Formula  Symmetry  System  measured  Method  Mean atomic volume [Å³/atom]
RhCu3Al3  No. 160  -  -  HISS  13.5
Ti4Ru5Al  No. 123  -  -  PET-OMat-S (machine-learned potential)  14.4
LiZn2GaS4  I-42m  -  -  r²SCAN  19.7
Hf4BN3  Pm-3m  -  -  PBEsol  11.8
Ag2SnBiTe4  No. 74  ordered Imma structure with 62% unlike-atom pairs  -  PET-MAD-S 1.6 (machine-learned potential)  29.2
PbGe4O9  No. 5  +3.6% uniaxial strain parallel to [100]  unstrained PbGe4O9 (C2): volume 12.59 Å³/atom (diffraction)  r²SCAN  13.0
Y2Si2O7  Fd-3m  -  Y2Si2O7 (C2/m): volume 12.91 Å³/atom (100 K, diffraction)  PET-MAD-S 1.6 (machine-learned potential)  10.1
BaTi4O9  No. 59  -  -  rigid-ion Morse (force field)  12.8